{"compound": "GaHg2RbTe4", "space_group": "No. 23", "method": "PBEsol", "volume [Å³/atom]": 35.5}
{"compound": "RuBeSi", "space_group": "No. 107", "method": "HSE06", "volume [Å³/atom]": 11.0}
{"compound": "Sn4Pd8CaSr", "space_group": "No. 97", "method": "SevenNet-0 (machine-learned potential)", "volume [Å³/atom]": 20.5}
{"compound": "Mg4SSeTe2", "space_group": "No. 12", "method": "AM05", "volume [Å³/atom]": 22.7}
{"compound": "SrMg2Sb2O8", "space_group": "R-3", "method": "HSE06", "volume [Å³/atom]": 13.6}
{"compound": "AgCs2SiBr5Cl", "space_group": "No. 107", "method": "r2SCAN", "volume [Å³/atom]": 30.8}
{"compound": "GaMgF5", "space_group": "No. 2", "method": "PET-MAD-S 1.6 (machine-learned potential)", "volume [Å³/atom]": 12.2}
{"compound": "GaAg2Mg6", "space_group": "No. 164", "method": "r2SCAN", "volume [Å³/atom]": 19.3}
{"compound": "AgSc5S8", "space_group": "No. 216", "system": "+0.5% biaxial strain in the (111) plane", "method": "PBEsol", "volume [Å³/atom]": 21.5}
{"compound": "VTi3CN", "space_group": "No. 38", "method": "MACE-MPA-0 (machine-learned potential)", "volume [Å³/atom]": 12.2}
{"compound": "IrPtGeSi", "space_group": "No. 6", "system": "+0.75% biaxial strain in the (010) plane", "method": "rev-vdW-DF2", "volume [Å³/atom]": 15.8}
{"compound": "ZnCdSi2As4", "space_group": "I-4", "method": "HSE06", "volume [Å³/atom]": 22.8}
{"compound": "SnGe2Si2", "space_group": "No. 44", "system": "+4.5% uniaxial strain along [100]", "method": "r2SCAN", "volume [Å³/atom]": 24.4}
{"compound": "CO2", "space_group": "No. 64", "system": "at 0.5 GPa", "method": "r²SCAN+D4", "volume [Å³/atom]": 13.0, "measured": "CO2 (Pa-3) at ambient pressure: volume = 14.82 Å³/atom (150 K, diffraction)"}
{"compound": "In3Ga3N2As4", "space_group": "P3m1", "method": "SCAN", "volume [Å³/atom]": 20.9}
{"compound": "Co2Mo3Fe9", "space_group": "No. 38", "method": "r2SCAN", "remark": "doubtful", "volume [Å³/atom]": 12.4}
{"compound": "Pb2PdAgPt4", "space_group": "No. 139", "method": "PET-OMAD-S (machine-learned potential)", "volume [Å³/atom]": 17.0}
{"compound": "CdNi6Ta", "space_group": "No. 123", "system": "-3% biaxial strain in the (001) plane", "method": "SevenNet-l3i5 (machine-learned potential)", "volume [Å³/atom]": 12.2}
{"compound": "BiLaO2Te", "space_group": "No. 11", "method": "optPBE-vdW", "volume [Å³/atom]": 23.8}
{"compound": "LuMg5", "space_group": "No. 123", "method": "PBEsol", "volume [Å³/atom]": 23.1}
{"compound": "SiHBr3", "space_group": "No. 173", "system": "at 2 GPa", "method": "rVV10", "volume [Å³/atom]": 25.0}
{"compound": "CsRbNaAs", "space_group": "P63mc", "system": "at 4 GPa", "method": "r²SCAN+D3(BJ)-ATM", "volume [Å³/atom]": 31.2}
{"compound": "C3H6N8", "space_group": "No. 2", "system": "at 3 GPa", "method": "rVV10", "volume [Å³/atom]": 7.7, "measured": "C3H6N8 (P-1) at ambient pressure: volume = 8.57 Å³/atom (150 K, diffraction)"}
{"compound": "VSi2C3", "space_group": "No. 36", "method": "PBEsol", "volume [Å³/atom]": 10.7}
{"compound": "NiAs-type TiTe", "space_group": "No. 194", "system": "at 1.5 GPa", "method": "HSE06", "volume [Å³/atom]": 20.3, "measured": "TiTe (P63/mmc) at ambient pressure: volume = 20.34 Å³/atom (diffraction)"}
{"compound": "V4Rh4As3P", "space_group": "Pm", "method": "r2SCAN", "volume [Å³/atom]": 14.1}
{"compound": "La2Au6Al", "space_group": "P-3m1", "method": "PBEsol", "volume [Å³/atom]": 20.9}
{"compound": "HfMoSn2Se8", "space_group": "C2/m", "system": "-0.75% biaxial strain in the (010) plane", "method": "rev-vdW-DF2", "volume [Å³/atom]": 24.5}
{"compound": "Cr6C5", "space_group": "No. 12", "method": "HSE06", "volume [Å³/atom]": 9.0}
{"compound": "Ru3CrLa2P4", "space_group": "No. 115", "method": "LAK", "remark": "doubtful", "volume [Å³/atom]": 17.7}
{"compound": "RuZr2N", "space_group": "Immm", "method": "r2SCAN", "volume [Å³/atom]": 16.3}
{"compound": "Hf5C4O", "space_group": "No. 166", "system": "-3% uniaxial strain along [11-20]", "method": "PET-MAD-S 1.6 (machine-learned potential)", "volume [Å³/atom]": 12.2}